{"formula": "SnSSe", "sg": "P21/m", "xc": "PBE+D3", "calculated minimum direct band gap [eV]": 0.885}
{"formula": "SrMg2FeH8", "sg": "P-3m1", "case": "(10-10) surface, 3.9 Å film", "xc": "DFT-PBE", "remark": "doubtful", "calculated minimum direct band gap [eV]": 1.806}
{"formula": "ordered Ge0.5Si0.5O2(110) surface", "sg": "I41md, #109", "case": "6.5 Å film", "xc": "hybrid DFT (HSE06)", "calculated minimum direct band gap [eV]": 4.854}
{"formula": "wurtzite zinc monoselenide(10-10) surface", "sg": "P63mc, #186", "case": "13.8 Å film", "xc": "DFT-PBEsol", "calculated minimum direct band gap [eV]": 1.593, "measured": "bulk ZnSe (wurtzite, P63mc): band gap = 2.8 eV (300 K, direct)"}
{"formula": "HfSn2S5Se", "sg": "Cm", "case": "sheet, 2 layers", "xc": "HSE06@PBE", "calculated minimum direct band gap [eV]": 2.010}
{"formula": "paraguanajuatite (dibismuth triselenide)", "case": "two-dimensional (2D) nanosheet, 1 layer", "xc": "RPBE", "calculated minimum direct band gap [eV]": 1.334, "measured": "Bi2Se3 (tetradymite-type, 6 quintuple layers, R-3m): optical gap = 0.5 eV (few layers, film, 6 layers, optical absorption)"}
{"formula": "CdHgZn3S5", "sg": "R3m", "xc": "hybrid DFT (HSE06)", "calculated minimum direct band gap [eV]": 1.851}
{"formula": "Na2ClF", "sg": "P4/mmm, #123", "xc": "hybrid DFT (HSE06)", "calculated minimum direct band gap [eV]": 6.837}
{"formula": "CdInAlO4", "sg": "R3m, #160", "xc": "PBE+D3", "calculated minimum direct band gap [eV]": 1.141}
{"formula": "MgSn5O6", "sg": "Pm, #6", "xc": "revTPSS", "calculated minimum direct band gap [eV]": 1.843}
{"formula": "cubic indium mononitride(110) surface", "case": "10.6 Å film", "xc": "r2SCAN+D3(BJ)", "calculated minimum direct band gap [eV]": 0.628, "measured": "bulk InN (zincblende, F-43m): band gap = 0.61 eV (direct)"}
{"formula": "rutile-type silicon(IV) oxide(110) surface", "case": "6.0 Å film", "xc": "hybrid DFT (HSE06)", "calculated minimum direct band gap [eV]": 5.813, "measured": "bulk SiO2 (P42/mnm): optical gap = 8.75 eV (single crystal, 290 K, optical absorption threshold)"}
{"formula": "SiSn", "sg": "F-43m", "case": "(110) surface, 8.6 Å film, hydrogen-capped", "xc": "HSE06@PBE", "calculated minimum direct band gap [eV]": 1.833}
{"formula": "ordered Cs0.5Rb0.5H", "sg": "R-3m, #166", "xc": "HSE06@PBE", "calculated minimum direct band gap [eV]": 3.483}
{"formula": "w-aluminium nitride(10-10) surface", "case": "5.4 Å film", "xc": "DFT (LDA)", "calculated minimum direct band gap [eV]": 2.757, "measured": "bulk AlN (wurtzite, P63mc): band gap = 6.0 eV (300 K)"}
{"formula": "As2Se3", "sg": "P21/c", "xc": "HSE06@PBE", "calculated minimum direct band gap [eV]": 1.819, "measured": "As2Se3 (phase not stated): smallest direct gap = 2.0 eV (single crystal, 300 K, optical absorption)"}
{"formula": "AlVO4", "sg": "I-4m2", "xc": "SCAN", "calculated minimum direct band gap [eV]": 0.957}
{"formula": "ordered Cd0.5Zn0.5S0.5Se0.5", "sg": "P3m1, #156", "xc": "HSE06@PBE", "calculated minimum direct band gap [eV]": 1.571, "measured": "Cd0.5Zn0.5S0.5Se0.5 (wurtzite, P63mc): band gap = 2.43 eV (film, 300 K, optical transmission)"}
{"formula": "Ga2TeSe", "sg": "P-3m1", "xc": "hybrid DFT (HSE06)", "calculated minimum direct band gap [eV]": 1.146, "measured": "GaTe0.5Se0.5 (alloy, monoclinic, C2/m): band gap = 1.8 eV (nanostructure, photoluminescence)"}
{"formula": "alpha-cristobalite-like carbon dioxide(100) surface", "sg": "P41212, #92", "case": "4.0 Å film", "xc": "PBE0@PBE", "calculated minimum direct band gap [eV]": 7.514}
{"formula": "β-trigermanium tetranitride", "xc": "HSE06@PBE", "calculated minimum direct band gap [eV]": 3.282}
{"formula": "Bi4SSe5", "sg": "Pm", "case": "sheet, 1 layer", "xc": "HSE06@PBE", "calculated minimum direct band gap [eV]": 1.819}
{"formula": "InBi (indium monobismuthide)", "case": "(110) thin film, about 10 Å thick, with As for the outermost Bi", "xc": "hybrid DFT (HSE06)", "calculated minimum direct band gap [eV]": 0.406}
{"formula": "ordered HgS0.5Se0.5(11-20) surface", "sg": "P3m1, #156", "case": "6.5 Å film", "xc": "DFT-PBE", "calculated minimum direct band gap [eV]": 1.205}
{"formula": "SnHgSe2", "sg": "Cm, #8", "case": "two-dimensional (2D) nanosheet, 1 layer", "xc": "PBE+D3(BJ)", "calculated minimum direct band gap [eV]": 1.392}
{"formula": "CdCl2-type cadmium dibromide", "xc": "DFT (LDA)", "calculated minimum direct band gap [eV]": 2.789, "measured": "band gap = 4.5 eV"}
{"formula": "TaVO5(010) surface", "sg": "P21/m, #11", "case": "5.6 Å film", "xc": "DFT (r2SCAN)", "calculated minimum direct band gap [eV]": 2.528}
{"formula": "InAlZnO4(11-20) surface", "sg": "R3m, #160", "case": "6.6 Å film", "xc": "DFT-PBE", "calculated minimum direct band gap [eV]": 1.804}
{"formula": "zircon-type BNbO4(110) surface", "case": "4.4 Å film", "xc": "PBE0@PBE", "calculated minimum direct band gap [eV]": 5.243}
{"formula": "ordered Sn0.5Ge0.5O2(100) surface", "sg": "P-421m, #113", "case": "9.3 Å film", "xc": "PBE+D3(BJ)", "calculated minimum direct band gap [eV]": 1.490}
{"formula": "ordered GaSe0.5S0.5", "sg": "P63mc, #186", "case": "two-dimensional (2D) nanosheet, 4 layers", "xc": "HSE06@PBE", "calculated minimum direct band gap [eV]": 2.092}
{"formula": "ordered Zr0.5Ti0.5O2(100) surface", "sg": "C2/m, #12", "case": "18.2 Å film", "xc": "DFT (LDA)", "calculated minimum direct band gap [eV]": 3.063, "measured": "bulk Zr0.5Ti0.5O2 (alloy, Pbcn): band gap = 3.65 eV (diffuse reflectance at room temperature)"}